Computed values

Q: What does rVV10 give for TaMoS4 (No. 187)?
A: The volume is 19.3 Å³/atom.

Q: What does r²SCAN+rVV10 give for ordered Hf0.5Zr0.5N (No. 12) (remark: doubtful: it includes the strain energy of another functional's geometry)?
A: The formation energy is -2.04 eV/atom.

Q: What does SevenNet-0 (machine-learned potential) give for LaYCo4P4 (C2/m)?
A: The formation energy is -1.02 eV/atom.

Q: What does HSE06 give for ScLuO3 (No. 156)?
A: The computed band gap is 5.34 eV.

As measured, Nb0.5Mo0.5 (alloy, bcc, Im-3m) has a Debye temperature of 380 K (calorimetric).
Task: estimate the PBE result for NbMo (Pm-3m).
Answer: longitudinal speed of sound in a polycrystal 5.907 km/s, transverse speed of sound in a polycrystal 2.962 km/s and elastic Debye temperature 385.0 K

Q: What does PBE give for YInN2 (P21/m) (+3% biaxial strain in the (010) plane)?
A: The computed band gap is 0.31 eV.

Task: estimate the HSE06@PBE result for In3AlO6 (R3).
Answer: computed band gap 3.40 eV

Q: What does LDA give for Sr2RuSnO6 (No. 12) (sheared by +3% between the [010] and [001] axes)?
A: The density of states within about 0.2 eV of the Fermi level is 0.488 states/eV per atom, the spin polarisation near the Fermi level is -95.68 % and the largest spin moment on one atom is 1.310 μB.

Task: estimate the MACE-MPA-0 (machine-learned potential) result for ZrTa2N3 (I4/mmm).
Answer: shear modulus (Hill average) 109.0 GPa, Young's modulus (Hill average) 295.7 GPa, elastic constant C11 508.2 GPa, elastic constant C12 346.9 GPa, elastic constant C13 233.3 GPa and elastic constant C33 461.9 GPa

Task: estimate the rev-vdW-DF2 result for ordered GeS0.25Se0.75 (No. 8).
Answer: formation energy -0.29 eV/atom

Q: What does PBE give for HgSnGeO (R3m)?
A: The density of states within about 0.2 eV of the Fermi level is 0.167 states/eV per atom and the mean Fermi velocity is 4.025 10⁵ m/s.

Experimentally, SnTe (Fm-3m) has a band gap of 0.2 eV.
Q: What does r²SCAN give for SnTe (No. 194) (starting model isostructural with NiAs)?
A: The computed band gap is 0.00 eV.

Q: What does MACE-MPA-0 (machine-learned potential) give for ordered PbSe0.5Te0.5 (No. 115) (remark: without LO-TO splitting)?
A: The highest zone-center phonon frequency is 117 cm-1.

Task: estimate the PBE result for Fe4CuNi2 (No. 166).
Answer: net magnetic moment 1.72 μB/atom

Task: estimate the PBE result for RbO4Cl (Cmcm).
Answer: computed smallest direct gap 5.722 eV

Task: estimate the r²SCAN result for PtNiGeSi (No. 99) (remark: doubtful: it includes the strain energy of another functional's geometry).
Answer: formation energy -0.30 eV/atom

Q: What does PBE give for La3Si2 (No. 127)?
A: The volume is 28.2 Å³/atom.

Q: What does GFN1-xTB (tight binding) give for GeSi5C6 (P3m1)?
A: The volume is 11.4 Å³/atom.

Q: What does PBEsol give for Hf3SnC2 (No. 164)?
A: The formation energy is 0.16 eV/atom.

Experiment gives unstrained BN (F-43m) a volume of 5.91 Å³/atom (diffraction).
Task: estimate the LDA result for BN (No. 42) (under biaxial strain of -1.5% in the (010) plane).
Answer: volume 8.6 Å³/atom

Q: What does PBE give for CuPt-ordered GaAlAs2 (R3m)?
A: The lattice constant a is 4.060 Å, the lattice constant c is 19.88 Å, the density is 4.328 g/cm³, the mean distance to the nearest neighbour is 2.484 Å, the shortest distance from Ga to its first shell of neighbours is 2.489 Å and the longest distance from Ga to its first shell of neighbours is 2.492 Å.

Q: What does PET-MAD-S 1.6 (machine-learned potential) give for ordered Ta0.5Nb0.5N (No. 123)?
A: The lowest optical phonon at the zone centre (negative if imaginary) is -313.7 cm⁻¹.

Q: What does PBE0@PBE give for LiAsF6 (No. 148) (-3% uniaxial strain parallel to [11-20])?
A: The computed band gap is 8.39 eV.

Task: estimate the rev-vdW-DF2 result for Al2NP (No. 187) (remark: without LO-TO splitting).
Answer: highest zone-center phonon frequency 711 cm-1